First-principles data

[PBEsol+DMFT] tetragonal Hf3ZrMn2 [P4/mmm, no. 123], neutral Hf-site vacancy (14-fold site), 24 atoms/cell: max. long-lived d moment (PM state) = 1.117 μB, maximum equal-time d-shell moment = 2.174 μB
[AM05] zinc-blende InAs, Si substitutional on As, substituted fraction x = 1/16 (remark: doubtful): net spin magnetic moment per cell = 0.381 μB, maximum local spin moment = 0.059 μB
[DFT (LDA)] Ta2W3S8Se2 [P1], V substituting for Ta (site 2 of 2), 1 in 4: density of states N(E) averaged over approximately EF ± 0.4 eV = 0.278 states/eV per atom
[DFT-r2SCAN] rhombohedral Mg2YBiO6 [R3, no. 146], neutral Y-site vacancy, 40 atoms/cell: average nearest-neighbor outward relaxation at the defect site = 0.169 Å, greatest distance moved by any host atom = 0.238 Å
[r2SCAN+SOC] tetragonal Au5Cu3 [P4/mmm, no. 123]: density of states N(E) averaged over approximately EF ± 0.4 eV = 0.293 states/eV per atom
[BEEF-vdW] Ti2NbCo, (110) film, about 8 Å thick (on the ordered crystal's own axes), with Fe for the outermost Co: work function φ = 4.27 eV
[N12-SX] tetragonal FrTl2Cl3 (100) surface [I4/mmm, no. 139], film thickness 9.4 Å: calculated Eg^dir = 4.410 eV
[PET-OMAD-S (machine-learned potential)] InAl4P3Sb2 [R3m], (11-20) surface, 8.2 Å film: surface formation energy = 0.64 J/m2
[DFT-PBEsol] monoclinic WAlO4 [C2/m, no. 12], Pb substitutional on Al, substituted fraction x = 1/6: energy of substitution = 7.37 eV
[DFT-HSE06] RaAs2O6 [P-31m]: atomic volume = 13.9 Å^3/atom
[rVV10] NbNi2Te2Se [P-1], neutral Ni-on-Se antisite, 36-atom cell: density of states N(E) averaged over approximately EF ± 0.4 eV = 0.735 states/eV per atom
[rev-vdW-DF2] tetragonal CaPdIn5 [P4/mmm, no. 123], neutral Pd-site vacancy, 28 atoms per supercell, pure elements as reference (remark: doubtful: it includes the strain energy of another functional's geometry): ΔEf = 1.58 eV
[sX-LDA] rhombohedral LiN3 [R-3m, no. 166]: calculated band gap Eg = 4.46 eV
[DFT-PBEsol] Nb6RuIn [Pm-3]: density of states N(E) averaged over approximately EF ± 0.4 eV = 0.786 states/eV per atom
[DFT-r2SCAN] double perovskite La2ZnIrO6 (010) surface, film thickness 11.5 Å (remark: doubtful: two programs disagree under PBEsol): magnetization M = 0.10 μB per atom
[DFT-r2SCAN] monoclinic Ag4Fe2Sn2Se7S [Pm, no. 6] (remark: not the ground state): magnetization M = 0.50 μB per atom
[DFT-r2SCAN] HfNiAl5 [P4/mmm], neutral Ni vacancy, 28-atom cell: average nearest-neighbor outward relaxation at the defect site = -0.051 Å, greatest distance moved by any host atom = 0.055 Å
[DFT-PBEsol] BeHg3Te4 [I-42m]: atomic volume = 30.9 Å^3/atom
[DFT-r2SCAN] Mg6LaCu2 [P4/mmm], Mn substituting for Cu, 12.5% Mn: net spin magnetic moment per cell = 3.509 μB, maximum local spin moment = 4.038 μB
[r2SCAN+SOC] rhombohedral Ca2Pt3Zn [R-3m, no. 166], neutral Ca-site vacancy, 24 atoms per supercell, pure elements as reference: ΔEf = 2.17 eV
[DFT-HSE06] orthorhombic HfZr2N (010) surface [Immm, no. 71], film thickness 10.9 Å: calculated band gap Eg = 0.00 eV
[DFT-PBEsol] rhombohedral BaCa3Pt6Cu2 [R3m, no. 160]: density of states N(E) averaged over approximately EF ± 0.4 eV = 0.476 states/eV per atom, isotropic shear modulus μ (Hill approximation) = 50.86 GPa, Young's modulus E in the Hill approximation = 134.2 GPa, highest zone-center phonon frequency of the computed cell = 244.0 cm⁻¹, E_mix (ref. Ca2Pt3Cu and Ba2Pt3Cu, both R-3m) = 16.48 meV per atom, Poisson's ratio (Voigt–Reuss–Hill average) = 0.320
[DFT-PBEsol] monoclinic La3Pd5Si [C2/m, no. 12], Pt substitutional on Pd (12-fold site), substituted fraction x = 1/20: energy of substitution = -0.41 eV
[DFT-PBEsol] CaScSe2 [R-3m]: atomic volume = 22.0 Å^3/atom
[DFT-r2SCAN] rhombohedral HfSn2S3Se3 [R3, no. 146], neutral Hf-site vacancy, 36 atoms/cell: calculated energy of the lowest unoccupied state relative to the highest occupied state = 0.000 eV
[DFT-PBEsol] La3Pt3Ge [P-1] (remark: doubtful: it relaxed to a cell whose proportions differ from the given one's by over 8%; without LO-TO splitting): ω_max(Γ) = 228 cm⁻¹
[DFT-HSE06] orthorhombic BaYAgSe3 [Cmcm, no. 63]: unit cell dimension a = 4.271 Å, b = 14.22 Å, lattice constant c = 10.74 Å, density ρ = 5.814 g/cm3, mean nearest-neighbor separation = 2.773 Å, closest atom–atom distance = 2.614 Å; vs measured: a = 4.239, b = 14.03, c = 10.636 Å (diffraction, on the paper's own axes)
[DFT-r2SCAN] monoclinic Ag2Al2Se3S [C2, no. 5]: E_f = -0.79 eV per atom
[DFT-HSE06] monoclinic Tl2ReCl2Br4 [C2/m, no. 12] (remark: not the ground state): atomic volume = 31.4 Å^3/atom
[AM05] monoclinic Sn2Si4C3Ge3 [Pm, no. 6], neutral Si-on-Sn antisite (next to 1 C), 24 atoms per supercell, pure elements as reference (remark: doubtful: it includes the strain energy of another functional's geometry): ΔEf = -0.81 eV
[DFT (LDA)] tetragonal LaAgCuGe2 (100) surface [I-4m2, no. 119], film thickness 8.5 Å: work function φ = 3.85 eV
[SG4] monoclinic Zr6C3N2 (110) surface [C2/m, no. 12], film thickness 14.1 Å (remark: doubtful: it includes the strain energy of another functional's geometry): surface formation energy = 2.67 J/m2